We ran DFT (r2SCAN) on zinc-blende CdTe [F-43m] and found that its calculated bandgap is 1.16 eV. Experimentally, it has a band gap of 1.5 eV (sphalerite, at Γ). We ran optB88-vdW on hexagonal NbC [P-6m2, #187] and found that its mean density of states in a window of roughly ±0.2 eV centred on EF is 0.828 states/eV per atom and its average Fermi velocity is 3.639 10⁵ m/s. We ran DFT (PBEsol) on Lu [P63/mmc] and found that its in-plane ρλ product is 13.55 10⁻¹⁶ Ω m² and its c-axis resistivity–mean free path product is 5.895 10⁻¹⁶ Ω m². We ran DFT (PBEsol) on rhombohedral GaBAsSb [R3m, #160] and found that its directional harmonic mean hole mass ⟨1/mh*⟩⁻¹ is 0.149 m_e, its Voigt–Reuss–Hill shear modulus is 58.28 GPa, its isotropic Young's modulus in the Voigt–Reuss–Hill (VRH) scheme is 141.7 GPa, its C11 is 169.1 GPa and its C12 is 42.15 GPa. We ran DFT (PBEsol) on monoclinic Bi2Mg3 [C2/m, #12] and found that its Voigt–Reuss–Hill shear modulus is 15.58 GPa, its isotropic Young's modulus in the Voigt–Reuss–Hill (VRH) scheme is 41.37 GPa, its νH is 0.328, its longitudinal sound velocity vl (polycrystalline) is 3.203 km s⁻¹, its transverse sound velocity vt of the polycrystalline aggregate is 1.622 km s⁻¹ and its Debye temperature ΘD from the average sound velocity is 179.3 K. Measurements on Bi2Mg3 (P-3m1) find a shear modulus of 13.4 GPa (resonant ultrasound spectroscopy), a Young's modulus of 36 GPa (by resonant ultrasound spectroscopy), a longitudinal speed of sound of 3.12 km/s (polycrystal, resonant ultrasound spectroscopy), a transverse speed of sound of 1.522 km/s (polycrystal, resonant ultrasound spectroscopy) and a Debye temperature of 175 K (single crystal, calorimetric, T^3 term of low-temperature heat capacity). We ran DFT (PBE) on rock salt BaSe and found that its largest normal-mode wavenumber at the simulation cell's Brillouin-zone center is 110.8 cm⁻¹, its νH is 0.254, its longitudinal sound velocity vl (polycrystalline) is 3.630 km s⁻¹, its transverse sound velocity vt of the polycrystalline aggregate is 2.086 km s⁻¹ and its Debye temperature ΘD from the average sound velocity is 207.2 K. When chalcopyrite AgGaS2 [I-42d] is calculated with PET-OMAD-S (machine-learned potential), the volume is 21.0 Å^3/atom. When it is measured, the volume is 21.15 Å³/atom (diffraction). We ran DFT (PBEsol) on ScInYN3 [P3m1] and found that its ΔHf is -1.25 eV/atom.